Calculated properties

| Crystal | Symmetry | Case | Functional | Remark | Result | lab value |
|---|---|---|---|---|---|---|
| GeSi2N4 | Pm | +1% uniaxial strain along [100] | GFN1-xTB (tight binding) | - | calculated direct band gap 4.102 eV | - |
| SnSi2Ge3 | C222 | +1% biaxial strain in the (001) plane | HSE06@PBE | - | calculated direct band gap 0.857 eV | - |
| cinnabar CdTe | P3121, #152 | same cell size and shape as HgTe | SevenNet-0 (machine-learned potential) | doubtful | K0 36 GPa | CdTe (zincblende, F-43m): bulk modulus 42 GPa (powder, high-pressure XRD) |
| ScInO3 | R-3, #148 | (0001) plane strained biaxially by -0.5% | GGA-PBEsol | - | lowest Γ-point phonon frequency excluding acoustic modes (imaginary reported as negative) 125.9 cm⁻¹; average ε∞ 4.401; mean long-wavelength refractive index 2.098; ne − no -0.158 | - |
| Zn2TiSnO6 | C2/m | - | GGA-PBE | - | lowest Γ-point phonon frequency excluding acoustic modes (imaginary reported as negative) -191.6 cm⁻¹ | - |
| brownmillerite Sr2In2O5 | Ima2 | - | GGA-PBEsol | - | E_f -2.20 eV/atom | - |
| Ni3Sb | Pm-3m | - | SevenNet-l3i5 (machine-learned potential) | - | Hill shear modulus 56.49 GPa; Young's modulus (Voigt–Reuss–Hill average) 152.2 GPa; C11 231.7 GPa; C12 132.8 GPa; C44 61.77 GPa; Poisson's ratio (Voigt–Reuss–Hill average) 0.347 | - |
| TiS2 | P-3m1, #164 | same cell size and shape as TiSe2 | r2SCAN+rVV10 | - | lowest Γ-point phonon frequency excluding acoustic modes (imaginary reported as negative) 91.65 cm⁻¹ | - |
| GeSSe | P1, #1 | - | DFT-LDA | - | direction-averaged hole mass mh (harmonic mean) 0.487 m_0 | - |
| Sc2AlN3 | P-3m1, #164 | [1-100] axis strained uniaxially by +3% | GGA-PBEsol | - | E(ε) − E(0) 10.05 meV per atom; axial stress under uniaxial loading (tensile positive) 10.31 GPa | - |
| 4H-SiC | - | P = 3 GPa | GW (G0W0@PBE) | - | calculated direct band gap 4.347 eV | SiC (cubic, F-43m) at ambient pressure: smallest direct gap 6.0 eV (300 K) |
| In2AlAs3 | I-4m2, #119 | - | HSE06@PBE | - | calculated direct band gap 0.976 eV | - |
| CaZnSn2O6 | R3, #146 | - | SevenNet-l3i5 (machine-learned potential) | - | lowest Γ-point phonon frequency excluding acoustic modes (imaginary reported as negative) 90.84 cm⁻¹ | - |
| B2 ScAl | - | (001) plane strained biaxially by -1.2% | r²SCAN | doubtful: differences from other cells or methods may come from unequal k-meshes, smearings or other settings; without LO-TO splitting | maximum zone-center phonon frequency (no LO-TO splitting) 298 cm⁻¹ | - |
| Mg2Mn3O8 | C2/m, #12 | - | GGA-PBEsol | - | average nearest-neighbor distance at the 5-coordinate Mg site 2.101 angstrom | - |
| Ag2CdGeSe4 | Aem2, #39 | - | PET-OMat-S (machine-learned potential) | - | cell volume per atom 27.4 Å³/atom | - |
| MnAu | C2/m, #12 | (100) plane strained biaxially by -1% | GGA-PBE | - | net spin moment 0.00 μB/atom | - |
| Ta2MnFe | P4/mmm, #123 | - | vdW-DF-C09 | - | net spin moment 0.18 μB/atom | - |
| Ga3AlP3As | R3m, #160 | (11-20) plane strained biaxially by -4.5% | GW (G0W0@PBE) | - | calculated direct band gap 1.764 eV | - |
| LiPb2ReO6 | Fm-3m, #225 | - | r²SCAN | doubtful | calculated band gap Eg 1.57 eV | - |
| WN | F-43m | - | vdW-DF-cx | - | cell volume per atom 12.5 Å³/atom | WN (P-6m2): volume 10.23 Å³/atom (diffraction) |
| Ga3Al3N5Sb | P3m1 | - | PET-OMat-S (machine-learned potential) | - | C11 244.6 GPa; C12 89.97 GPa; C13 27.42 GPa; C33 80.72 GPa; C44 -299.6 GPa | - |
| Ge3SiC | R3m, #160 | - | r2SCAN+rVV10 | doubtful: it includes the strain energy of another functional's geometry | E_f 0.47 eV/atom | - |
| ZrSSe | P3m1, #156 | - | PBE+D3(BJ) | - | lowest Γ-point phonon frequency excluding acoustic modes (imaginary reported as negative) 115.0 cm⁻¹ | - |